According to PBE+U, Li2V3GaO8 (P2/c, no. 13) has a volume of 10.7 Å³ per atom.

When HgI (I4/mmm) is measured, the band gap is 2.37 eV (at 300 K, by optical absorption, on a single crystal). According to vdW-DF-cx, moschelite (HgI) (1 GPa) has a computed band gap of 1.13 eV.

According to MACE-MPA-0 (machine-learned potential), Ga2AlPAs2 (P3m1, no. 156) has a formation energy of -0.42 eV per atom.

At the DFT (PBE) level, BiScO3 (P4mm, no. 99) shows a computed smallest direct gap of 2.338 eV.

According to r2SCAN+D3(BJ), Zn2InAl3O8 (R-3m, no. 166) has a hole mass (harmonic mean over directions) of 1.771 m_e.

At the r2SCAN+D3(BJ) level, ZrPtS2Se2 (P3m1) (remark: without LO-TO splitting) shows a highest zone-center phonon of 328 cm⁻¹.

According to WC, CuAuSn8 (C222, no. 21) has a formation energy of -0.06 eV per atom.

According to PBE+D3(BJ), TiMo2VTe8 (Pm, no. 6) (-1.2% biaxial strain parallel to (001)) has a volume of 23.6 Å³ per atom.

According to DFT (PBEsol), GaPO4 (I-4) (+3.6% uniaxial strain along [110], other dimensions held) has an electron effective mass of 0.57 electron masses.

According to DFT (PBE), NaCl-type InTe (uniaxial strain ∥ [001]: -3%) (remark: without LO-TO splitting) has a highest zone-center phonon of 112 cm⁻¹.

At the DFT (PBE) level, TaSn2S3Se3 (P3m1, no. 156) (remark: doubtful: it includes the strain energy of another functional's geometry) shows a formation energy of -0.44 eV per atom.

According to DFT (PBE), β-InGaO3 has a lattice constant a of 11.37 Å, a lattice constant b of 3.197 Å, a lattice constant c of 6.873 Å, a density of 6.398 g/cm³, a mean distance to the nearest neighbour of 1.994 Å and a β of the conventional cell of 104.8 °.

According to DFT (PBEsol), HfZr2TiO8 (Pm, no. 6) (-1.2% biaxial strain parallel to (001)) has a hole mass (harmonic mean over directions) of 1.596 m_e, an energy relative to the unstrained cell of 2.827 meV/atom and a mean in-plane stress, positive in tension of -3.126 GPa.

According to DFT (PBEsol), HfZrNb2O8 (I-4, no. 82) has a volume of 10.7 Å³ per atom.

At the DFT (PBEsol) level, SnCSe4 (C2/m, no. 12) shows a volume of 23.8 Å³ per atom.

At the DFT (PBEsol) level, Hf2ZrSnS8 (I-42m, no. 121) shows a computed smallest direct gap of 1.121 eV.

According to DFT (PBE), K3NaCr2O8 (P-3m1, no. 164) (3 GPa) has a lowest optical phonon at the zone centre (negative if imaginary) of 33.96 cm⁻¹.

According to DFT (PBEsol), Ba2FeTaO6 (P4/mmm) (remark: doubtful: the average over energy may be far from the value at the Fermi level itself, and can even change the other way) has a density of states within about 0.2 eV of the Fermi level of 0.230 states/eV per atom and a spin polarisation near the Fermi level of -56.86 %.

At the DFT (PBE) level, Y2Fe12P7 (P-3, no. 147) shows a magnetic moment of 0.26 μB per atom.

According to HSE06@PBE, In3Al5P8 (Cm, no. 8) has a computed smallest direct gap of 2.330 eV.

At the DFT (PBEsol) level, Ge5SiN8 (R-3m, no. 166) (-2.4% biaxial strain parallel to (0001)) shows a computed band gap of 2.13 eV.

At the revPBE level, a sheet of GeCrTe3 shows an ionization energy of 5.03 eV.

At the MACE-MPA-0 (machine-learned potential) level, InGaAlP3 (Cm, no. 8) (+1.6% biaxial strain parallel to (100)) shows an energy relative to the unstrained cell of 5.676 meV/atom and a mean in-plane stress, positive in tension of 2.474 GPa.

At the DFT (PBEsol) level, CaHf2W2S6 (P4/mmm, no. 123) (15 GPa) shows a volume of 16.9 Å³ per atom.